How well do first-principles methods describe HoMg (Pm-3m)?

### Volume
| source | value | notes |
|---|---|---|
| experiment | 26.47 Å³/atom | diffraction |
| experiment | 26.79 Å³/atom | diffraction |
| experiment | 26.54 Å³/atom | diffraction |
| r²SCAN | 26.92 Å³/atom | calculated |
| GGA-PBE | 26.9 Å³/atom | calculated |